According to DFT-PBEsol, rock salt lithium chloride (+1% (001) biaxial strain) has an electron effective mass of 0.46 m0.
According to GW (G0W0 from PBEsol), rock-salt MgS [Fm-3m] has a calculated lowest direct band-gap energy E_dir of 5.166 eV.
At the CHGNet 0.3.0 (machine-learned potential) level, orthorhombic PtNiSi2 [Pmc21] (uniaxially strained by +3.6% along [010], zero transverse strain) shows an E_strain of 4.861 meV atom⁻¹ and a σ (uniaxial, tension positive) of 3.046 GPa.
At the DFT-PBEsol level, hexagonal YLiSi [P-62m] (-1.2% (0001) biaxial strain) shows a cell parameter a of 6.855 angstrom, a c-axis length of 4.238 angstrom, a mass density of 3.579 g cm⁻³, an average nearest-neighbor distance of 2.756 angstrom, a shortest Si–neighbor distance in the first coordination shell of 2.647 angstrom and a distance from Si to its farthest first-shell neighbor of 2.953 angstrom. When unstrained YLiSi (P-62m) is measured, a = 7.023, c = 4.212 Å (X-ray diffraction).
According to AM05, trigonal In2GaNAs2 [P3m1] has a calculated band gap E_g of 0.0 eV.
According to revPBE, aluminum nitride has an average volume per atom of 11 Å^3/atom. When it is measured, the volume is 10.43 Å³/atom (diffraction).
According to GW (G0W0 from PBE), HfTiO4 [P-4m2] has a calculated lowest direct band-gap energy E_dir of 3.955 eV.
According to WC, Sb4P3I3 [Pm] (at 3 GPa) has a DOS near E_F (about ±0.4 eV) of 0.274 states/eV per atom.
According to DFT-PBE, cubic HfFe2 [Fd-3m] (spin-polarized, FM) has a calculated band gap E_g of 0.0 eV.
According to PET-OMAD-S (machine-learned potential), tetragonal BTO (-0.75% (001) biaxial strain) has a lowest zone-center optical phonon frequency (negative if imaginary) of 33.50 cm^-1.
At the DFT-PBEsol level, monoclinic NaVPO5 [C2/c] (ISPIN = 1) shows an average volume per atom of 11 Å^3/atom. Measurements on NaVPO5 (P21/c) find a volume of 11.10 Å³/atom (293 K, diffraction).
According to SevenNet-0 (machine-learned potential), trigonal RuAl2 [P-3m1] has an average volume per atom of 14 Å^3/atom.
At the DFT-PBEsol level, orthorhombic PdNi3 [Cmmm] shows a DOS near E_F (about ±0.2 eV) of 1.631 states/eV per atom, an average electron speed at the Fermi level of 2.426 10⁵ m/s, a spin polarization around the Fermi energy of -78.96 %, a highest spin magnetic moment among all atomic sites of 0.734 Bohr magnetons, a direction-averaged Drude plasma frequency of 6.796 eV and a direction-averaged ρλ of 4.473 10⁻¹⁶ Ω m².
At the DFT (LDA) level, rhombohedral SnZrS2 [R-3m] (at a pressure of 0.5 GPa) shows an average volume per atom of 21 Å^3/atom.
At the TPSS level, inverse perovskite La3InN shows a DOS near E_F (about ±0.2 eV) of 0.507 states/eV per atom.
At the DFT-PBEsol level, L21 LaAg2In shows an average volume per atom of 22 Å^3/atom. In experiments on it, the volume is 22.90 Å³/atom (diffraction).
At the DFT-PBE level, cubic NaScPd6O8 [Pm-3] (remark: doubtful) shows a Voigt–Reuss–Hill shear modulus of 47.81 GPa, a Young's modulus (Voigt–Reuss–Hill average) of 130.6 GPa, an elastic stiffness constant C11 of 263.4 GPa, an elastic stiffness constant C12 of 111.4 GPa, an elastic stiffness constant C44 of 34.73 GPa and a Poisson's ratio ν_H in the Hill approximation of 0.366.
According to DFT-PBEsol, hexagonal ordered Mg0.75Zn0.25S [P-6m2] has a ΔE_f of -1.2 eV per atom.
According to rVV10, a sheet of CrMoO6 has a calculated lowest direct band-gap energy E_dir of 1.429 eV.
At the GLLB-SC level, monoclinic ordered Ta0.75Nb0.25NO [Cm] ((100) in-plane biaxial strain of -3%, no out-of-plane cell relaxation) shows an orientationally averaged effective hole mass (harmonic average) of 1.219 m0.
At the DFT-PBEsol level, monoclinic RuCoCu4Al6 [P2/m] (at a pressure of 1.5 GPa) shows a calculated band gap E_g of 0.0 eV.
At the DFT-PBEsol level, zinc-blende SiGe [F-43m] shows an orientationally averaged effective hole mass (harmonic average) of 0.147 m0, a Voigt–Reuss–Hill shear modulus of 57.49 GPa, a Young's modulus (Voigt–Reuss–Hill average) of 139.4 GPa, an elastic stiffness constant C11 of 138.2 GPa and an elastic stiffness constant C12 of 52.29 GPa.
At the DFT-PBE level, tetragonal ordered ZnSe0.4Te0.6 [I-4m2] (remark: without LO-TO splitting) shows a top zone-centre optical mode of 211 cm^-1.
At the DFT-PBE level, tetragonal Cs2BaPbCl6 [P4/mmm] (at a pressure of 6 GPa) shows an electron effective mass of 0.31 m0.